Simulation summary

fluorite-type CoSi2 in Fm-3m was studied in r2SCAN, where its density of states within about 0.2 eV of the Fermi energy equals 0.333 states/eV per atom and its Fermi-surface average of vF equals 7.671 10⁵ m/s.
The (100) surface plane of CaSrH4 in Pmn2_1, no. 31 (3.7 Å film) was studied in optB88-vdW, where its ionisation energy equals 5.2 eV.
AlScN2 in P4/mmm, no. 123 was studied in PBEsol, where its theoretical Eg^dir equals 0.598 eV.
A neutral As vacancy (VAs) (site 4 of 6) in AlGaAs2 in P3m1, no. 156 (48-atom cell, from the pure elements) was studied in r2SCAN (remark: doubtful: it includes the strain energy of another functional's geometry), where its ΔEf equals 4.3 eV.
The (111) surface plane of diamond-cubic germanium in Fd-3m, no. 227 (9.8 Å film, hydrogen-capped) was studied in PBEsol, where its EA equals 4.0 eV.
Within PW91, Ti2CrN3 in Immm is found to have a density of states within about 0.2 eV of the Fermi energy of 0.371 states/eV per atom, a spin polarization ratio near the Fermi energy of -14.69 % and a maximum local spin moment of 2.215 μ_B.
Within PBEsol, beta-silicon nitride in P6_3/m, no. 176 is found to have a theoretical band gap Eg of 4.1 eV. In experiments on Si3N4 (amorphous), the band gap is 5.0 eV (stoichiometric).
Within PBEsol, the (11-20) surface plane of In5P3Sb2 in R3m, no. 160 (8.7 Å film) is found to have a theoretical Eg^dir of 1.001 eV.
Within LDA+U, the (110) surface plane of hafnium titanate (HfTiO4) in Pmc2_1, no. 26 (7.1 Å film) (remark: doubtful: it includes the strain energy of another functional's geometry) is found to have an E_surf of 0.7 J/m².
Within PBE+D3(BJ), a (11-20) thin film of Al2GaSb3 (about 9 Å thick ({110} on the underlying cubic axes), with As for the outermost Sb) is found to have a theoretical band gap Eg of 0.9 eV.
A substitutional Hg impurity at the In site (HgIn) (site 1 of 5) in AlIn5P3As3 in P3m1, no. 156 (1 in 15) was studied in PBEsol, where its unit-cell parameter a equals 4.176 Å, its lattice parameter c equals 20.45 Å, its avg. dopant–NN distance (4 neighbors) equals 2.535 Å and its lattice volume change on a per-atom basis equals -0.256 %.
A neutral In vacancy in Al2InN3 in Cmc21 (48-atom cell) was studied in PBE, where its net spin magnetization integrated over the cell equals 3 μ_B and its maximum local spin moment equals 0.444 μ_B.
A neutral Hf-on-Ti antisite defect (HfTi) in HfTi2CN2 in I4/mmm, no. 139 (30-atom cell) was studied in r2SCAN, where its density of states within about 0.4 eV of the Fermi energy equals 0.333 states/eV per atom.
Within PBEsol, Nb substituting for Ta in a sheet of TaS2 (25% Nb) is found to have a thickness excluding van der Waals radii of 3.075 Å, an avg. dopant–NN distance (6 neighbors) of 2.467 Å and a relative variation of the area per atom of -0.082 %.
Within PBE, a neutral Si vacancy (VSi) in Ge3Si3N8 in R3, no. 146 (28-atom cell) is found to have a net spin magnetization integrated over the cell of 4 μ_B and a maximum local spin moment of 0.478 μ_B.
The (110) surface of zinc-blende GaP in F-43m (21.1 Å film) was studied in LDA, where its ionisation energy equals 5.4 eV. Experimentally, the (110) surface of GaP (F-43m) has an ionisation energy of 6.01 eV ((110) face).